{"compound": "GeIn₃Pt₂Sc₂", "space_group": "Cm", "method": "DFT (r2SCAN)", "color coordinate L*": 78, "a* value": 1, "CIELAB yellow-blue coordinate b*": 2, "C*ab": 2}
{"compound": "Ba2PdPt4In3", "space_group": "P-4m2", "method": "DFT (r2SCAN)", "unscreened free-electron (Drude) plasma energy [eV]": 3.73, "minimum unscreened plasma energy over polarizations [eV]": 2.27, "lowest plasmon energy [eV]": 10.24, "quasi-static Q_LSPR (−ε1/ε2) at 633 nm": 0.32, "solar absorptance αs (opaque) [%]": 40, "light transmittance τv of a 10 nm layer [%]": 35}
{"compound": "Al₈Cu₄Th", "space_group": "I4/mmm", "method": "DFT (r2SCAN)", "R(450 nm) [%]": 66, "R(550 nm) [%]": 66, "R(633 nm) [%]": 67, "R(650 nm) [%]": 68}
{"compound": "Al₄Pt₄Sr₃", "space_group": "Cmcm", "method": "DFT (r2SCAN)", "Im ε_inter at ħω = 3 eV": 7.7, "Im ε_inter at ħω = 5 eV": 4.8}
{"compound": "CoPd", "space_group": "Cmmm", "method": "DFT (r2SCAN)", "abs. cross section per particle volume (small sphere in water, 400–700 nm) [μm²/μm³]": 14, "abs. cross section per particle volume (small sphere in water, 700–1350 nm) [μm²/μm³]": 4.4}
{"compound": "platinum tetraiodide (PtI₄)", "space_group": "Pbca", "method": "r2SCAN+rVV10", "CBM effective mass [m_e]": 3.00}
{"compound": "Ag₂CaInZn", "space_group": "Imm2", "method": "DFT (r2SCAN)", "calcium 3d density of states at the Fermi energy per eV per calcium atom": 0.45, "silver 4d density of states at the Fermi energy per eV per silver atom": 0.044, "zinc 3d density of states at the Fermi energy per eV per zinc atom": 0.008, "indium 5s density of states at the Fermi energy per eV per indium atom": 0.077, "indium 5p density of states at the Fermi energy per eV per indium atom": 0.65}
{"compound": "Pd₅Sc₃Zn", "space_group": "P6₃/mcm", "method": "DFT (r2SCAN)", "Bader partial charge averaged over Sc sites [e]": 1.65, "Bader partial charge averaged over Pd sites [e]": -1.01, "Bader partial charge averaged over Zn sites [e]": 0.10}
{"compound": "CoLa₃Zn₂", "space_group": "Pnma", "method": "DFT (r2SCAN)", "heat of formation [eV per atom]": -0.17}
{"compound": "O₅PuV", "space_group": "C2/c", "method": "r2SCAN+U", "Vzz(V) [×10²¹ V/m²]": -1.82, "η of the EFG at V": 0.13, "absolute value of the nuclear quadrupole coupling constant of vanadium [MHz]": 2.28, "highest zero-field quadrupole resonance frequency of the V nuclei [MHz]": 0.488}
{"compound": "Ca2MgN2", "space_group": "P21/c", "method": "DFT (r2SCAN)", "me* (16° from [100]) [m_e]": 0.25, "electron effective mass along the b axis [m_e]": 0.33, "effective electron mass at 16° to the ab-plane normal [m_e]": 0.38}
{"compound": "Sb2Te2Se", "space_group": "Pnma", "observed": "Sb2Te2Se (R-3m): volume 30.32 Å³/atom (302 K, diffraction)", "method": "r2SCAN+rVV10", "atomic volume [Å³/atom]": 34.2}
{"compound": "AlFeO₆Sr₂", "space_group": "P4/mmm", "method": "r2SCAN+U", "Bader partial charge averaged over Sr sites [e]": 1.62, "Bader partial charge averaged over Fe sites [e]": 1.98, "Bader partial charge averaged over Al sites [e]": 2.59, "Bader partial charge averaged over O sites [e]": -1.30}
{"compound": "Fe₂Ge₂Tb", "space_group": "I4/mmm", "method": "DFT (r2SCAN)", "remark": "4f levels left out", "calculated band gap Eg [eV]": 0.00}
{"compound": "IrRuW₂", "space_group": "Pmma", "method": "DFT (r2SCAN)", "Im ε_inter at ħω = 3 eV": 24, "Im ε_inter at ħω = 5 eV": 16}
{"compound": "monoclinic Li2ZrO3", "space_group": "C2/c", "method": "DFT (r2SCAN)", "Vzz(Zr) [×10²¹ V/m²]": -2.43, "η of the EFG at Zr": 0.03, "absolute value of the nuclear quadrupole coupling constant of zirconium [MHz]": 10.3, "highest zero-field quadrupole resonance frequency of the Zr nuclei [MHz]": 3.10}
{"compound": "H₃NaS", "space_group": "Pmc2₁", "method": "r2SCAN+rVV10", "CBM effective mass [m_e]": 0.66}
{"compound": "GeHSe", "space_group": "Immm", "method": "r2SCAN+rVV10 shifted to the HSE06 gap", "long-wavelength index of refraction": 4.10, "electronic contribution to the dielectric constant": 16.8, "n(589 nm)": 7.89, "static electronic birefringence": 2.150, "birefringence (λ = 589 nm)": 6.575, "E_onset (direct absorption, α = 1/μm) [eV]": 1.35}
{"compound": "Ba₂In₃Sn₄Zn", "space_group": "P4̄m2", "method": "DFT (r2SCAN)", "unscreened free-electron (Drude) plasma energy [eV]": 4.56, "minimum unscreened plasma energy over polarizations [eV]": 1.14, "lowest plasmon energy [eV]": 10.91, "solar absorptance αs (opaque) [%]": 38, "light transmittance τv of a 10 nm layer [%]": 17, "hyperbolic spectral bandwidth Δ(ħω) [eV]": 0.30}
{"compound": "AsLa₂Te", "space_group": "R3̄m", "method": "r2SCAN+rVV10", "D(EF) [per eV per atom]": 0.44}
{"compound": "Fr₂PSe₅", "space_group": "P1̄", "method": "r2SCAN+rVV10", "Bader partial charge averaged over Fr sites [e]": 0.81, "Bader partial charge averaged over P sites [e]": 0.52, "Bader partial charge averaged over Se sites [e]": -0.43}
{"compound": "ordered Mg₀.₅Zn₂.₅Pd₂", "space_group": "P4/mmm", "method": "DFT (r2SCAN)", "remark": "elastically unstable", "theoretical density [g/cm^3]": 8.91}
{"compound": "C10H8FNO4", "space_group": "P-1", "method": "r2SCAN+rVV10", "E_above_hull [meV/atom]": 433, "cohesive energy (E_coh) [eV per atom]": 4.96, "theoretical density [g/cm^3]": 1.67}
{"compound": "C₇H₁₂AgNO₃S", "space_group": "C2", "method": "r2SCAN+rVV10", "Vzz(Ag) [×10²¹ V/m²]": 12.9, "η of the EFG at Ag": 0.73, "Vzz(N) [×10²¹ V/m²]": -7.08, "η of the EFG at N": 0.35, "absolute value of the nuclear quadrupole coupling constant of nitrogen [MHz]": 3.50, "highest zero-field quadrupole resonance frequency of the N nuclei [MHz]": 2.94}